Simulation summary

1. BaAg2S2 (I4/mmm, tetragonal): r2SCAN lattice constant a 4.074 Å, lattice constant c 13.68 Å, density 6.100 g/cm³, mean distance to the nearest neighbour 2.811 Å
2. Ti2GaN (R-3m, rhombohedral), pressurized to 20 GPa: r2SCAN lattice constant a 2.897 Å, lattice constant c 19.38 Å, density 6.349 g/cm³, mean distance to the nearest neighbour 2.190 Å, shortest distance from Ga to its first shell of neighbours 2.668 Å, longest distance from Ga to its first shell of neighbours 2.897 Å [experiment: Ti2GaN (P63/mmc) at ambient pressure: density = 5.75 g/cm³ (theoretical density from lattice parameters)]
3. Sr3AsBi (Pmmn, orthorhombic): HSE06 lattice constant a 4.830 Å, lattice constant b 7.708 Å, lattice constant c 9.799 Å, density 4.978 g/cm³, mean distance to the nearest neighbour 3.191 Å
4. VTe2 (P-6m2, hexagonal), (0001) in-plane biaxial strain of +2%: r2SCAN+rVV10 lattice constant a 3.676 Å, lattice constant c 21.23 Å, density 6.136 g/cm³, mean distance to the nearest neighbour 2.725 Å, shortest distance from V to its first shell of neighbours 2.725 Å, longest distance from V to its first shell of neighbours 2.727 Å
5. CaPdGa2Ge (I4mm, tetragonal): PBEsol lattice constant a 4.108 Å, lattice constant c 11.16 Å, density 6.320 g/cm³, mean distance to the nearest neighbour 2.607 Å
6. SeOF2 (P2_1/m, monoclinic): HSE06+D3 (remark: doubtful: two programs disagree under rVV10) lattice constant a 4.196 Å, lattice constant b 7.598 Å
7. bcc W: r2SCAN lattice constant a 3.168 Å, density 19.20 g/cm³, mean distance to the nearest neighbour 2.744 Å [experiment: a = 3.16 Å (bcc, pyrolytic deposit), density = 19.3 g/cm³ (cubic)]
8. thortveitite-type Sc2Si2O7, (100) in-plane biaxial strain of -3%: r2SCAN lattice constant a 6.638 Å, lattice constant b 8.244 Å, lattice constant c 4.548 Å, density 3.512 g/cm³, mean distance to the nearest neighbour 1.699 Å, shortest distance from O to its first shell of neighbours 1.613 Å [experiment: Sc2Si2O7 (C2/m): a = 6.503, b = 8.498, c = 4.682 Å (structure refinement, on the paper's own axes); unstrained Sc2Si2O7 (thortveitite, C2/m): density = 3.3 g/cm³]
9. BiSeO (I4/mmm): HSE06 lattice constant a 3.979 Å, lattice constant c 15.52 Å, density 8.217 g/cm³, mean distance to the nearest neighbour 2.344 Å, shortest distance from Se to its first shell of neighbours 2.334 Å, longest distance from Se to its first shell of neighbours 2.334 Å
10. half-Heusler HfPtGe, pressurized to 10 GPa: r2SCAN lattice constant a 6.020 Å, density 13.59 g/cm³, mean distance to the nearest neighbour 2.607 Å, shortest distance from Ge to its first shell of neighbours 2.607 Å, longest distance from Ge to its first shell of neighbours 2.607 Å, change in volume -5.177 %
11. AuP (Imma, orthorhombic): PBEsol lattice constant a 3.247 Å, lattice constant b 9.019 Å, density 9.493 g/cm³, mean distance to the nearest neighbour 2.267 Å
12. L12 TiIr3 (Pm-3m, cubic), (111) in-plane biaxial strain of +1%: r2SCAN lattice constant a 3.871 Å, density 17.89 g/cm³, mean distance to the nearest neighbour 2.724 Å, shortest distance from Ir to its first shell of neighbours 2.724 Å, longest distance from Ir to its first shell of neighbours 2.750 Å, strain normal to the (111) plane -0.465 % [experiment: unstrained TiIr3 (AuCu3 type, Pm-3m): a = 3.85 Å]
13. AgCuIn2S4 (I-4, tetragonal): r2SCAN lattice constant a 5.671 Å, lattice constant c 11.36 Å, density 4.812 g/cm³, mean distance to the nearest neighbour 2.387 Å
14. hexagonal FeGe: r2SCAN lattice constant a 4.986 Å, lattice constant c 4.111 Å, density 7.231 g/cm³, mean distance to the nearest neighbour 2.498 Å, shortest distance from Fe to its first shell of neighbours 2.493 Å, longest distance from Fe to its first shell of neighbours 2.509 Å [experiment: a = 4.983, c = 4.049 Å (B35 (CoSn-type) kagome, above CDW transition, single crystal, 150 K, synchrotron single-crystal XRD)]
15. La3YO (Pm-3m, cubic), pressurized to 1.5 GPa: r2SCAN lattice constant a 5.146 Å, density 6.355 g/cm³, mean distance to the nearest neighbour 2.786 Å, shortest distance from O to its first shell of neighbours 2.573 Å, longest distance from O to its first shell of neighbours 2.573 Å, change in volume -2.682 %
16. SiO2 (C222_1, orthorhombic), +1.5% axial strain in the [001] direction: r2SCAN lattice constant a 4.963 Å, lattice constant b 8.777 Å, lattice constant c 8.334 Å, density 2.199 g/cm³, mean distance to the nearest neighbour 1.608 Å, shortest distance from O to its first shell of neighbours 1.604 Å [experiment: SiO2 (C2221): a = 5.034, b = 8.755, c = 8.212 Å (diffraction, on the paper's own axes); unstrained SiO2 (α-tridymite, C2221): density = 2.26 g/cm³]